DFT results

Task: estimate the LDA result for PbGeO₃ (space group Cm) (-1% [100] uniaxial strain).
Answer: atomic volume 14 Å³/atom
In experiments on unstrained PbGeO3 (R-3), the volume is 17.08 Å³/atom (293 K, diffraction).

Task: estimate the PBEsol result for IrCo2 (space group P-3m1) (-2.4% uniaxial strain along [0001]) (remark: not the ground state).
Answer: atomic volume 12 Å³/atom

Task: estimate the PBE result for Cu₅S₄Se (space group R3m).
Answer: atomic volume 18 Å³/atom

Q: What does PBEsol give for TiGe₂O₆ (space group C222) (under an applied pressure of 2.5 GPa)?
A: The atomic volume is 17 Å³/atom.

Task: estimate the PET-OMAD-S+D3(BJ) (machine-learned potential) result for GeSi₂O₆ (space group C222) (+1.5% [001] uniaxial strain).
Answer: atomic volume 15 Å³/atom

Q: What does MACE-MPA-0 (machine-learned potential) give for AlInN₂ (space group P3m1) (+0.5% [0001] uniaxial strain)?
A: The atomic volume is 13 Å³/atom.

Task: estimate the r²SCAN result for Sr4Fe4O11 (space group Cmmm) (-1% uniaxial strain along [001]).
Answer: atomic volume 12 Å³/atom
As measured, unstrained Sr4Fe4O11 (Cmmm) has a volume of 12.17 Å³/atom (diffraction).

Q: What does PBEsol give for TaWCN (space group P3m1)?
A: The atomic volume is 11 Å³/atom.

Task: estimate the PET-MAD-S 1.6 (machine-learned potential) result for Nb₃HfSi₄ (space group Pmmm).
Answer: atomic volume 16 Å³/atom

Q: What does PBEsol give for NiCo₂Fe (space group P4/mmm)?
A: The atomic volume is 11 Å³/atom.

Q: What does PET-MAD-S 1.6 (machine-learned potential) give for SnZrSr₂O₆ (space group I4/m) (ε_biax = +2.25% in the (001) plane)?
A: The atomic volume is 14 Å³/atom.

Task: estimate the PET-MAD-S 1.6 (machine-learned potential) result for BaCaZr2O6 (space group P4/mmm).
Answer: atomic volume 14 Å³/atom

Task: estimate the r²SCAN result for TaN (space group I41md) (-1% biaxial strain in the (001) plane).
Answer: atomic volume 11 Å³/atom
In experiments on unstrained TaN (P6/mmm), the volume is 11.28 Å³/atom (diffraction).

Q: What does rev-vdW-DF2 give for SnSiC2 (space group P-6m2)?
A: The atomic volume is 17 Å³/atom.

Task: estimate the PBE result for InSc₂N₃ (space group I4/mmm).
Answer: atomic volume 12 Å³/atom

Q: What does PBE give for TaScS₂ (space group P-3m1)?
A: The atomic volume is 16 Å³/atom.

Q: What does LDA give for Hf3ZrO8 (space group Pmm2) (at 6 GPa)?
A: The atomic volume is 10 Å³/atom.

Q: What does r²SCAN give for rock-salt BaSe (under an applied pressure of 1 GPa)?
A: The atomic volume is 36 Å³/atom.
Experiment gives BaSe (Fm-3m) at ambient pressure a volume of 35.94 Å³/atom (diffraction).

Q: What does PET-OMat-S (machine-learned potential) give for ZnCuSe₂ (space group R3m) (ε_biax = +1% in the (0001) plane)?
A: The atomic volume is 22 Å³/atom.

Task: estimate the PBEsol result for rock-salt LaTe (space group Fm-3m).
Answer: atomic volume 33 Å³/atom
In experiments on it, the volume is 32.91 Å³/atom (diffraction).

Task: estimate the PET-OMat-S (machine-learned potential) result for AlMn₂W (space group Fm-3m).
Answer: atomic volume 13 Å³/atom

Task: estimate the MACE-MPA-0 (machine-learned potential) result for Cr₂CaBaO₆ (space group P4/mmm) (remark: not the ground state).
Answer: atomic volume 12 Å³/atom

Task: estimate the PBE+U result for Mn₃CaBa₂O₆ (space group Fmmm).
Answer: atomic volume 16 Å³/atom

Q: What does rigid-ion Morse (force field) give for SnSiO4 (space group Pmma) (at 1.5 GPa)?
A: The atomic volume is 22 Å³/atom.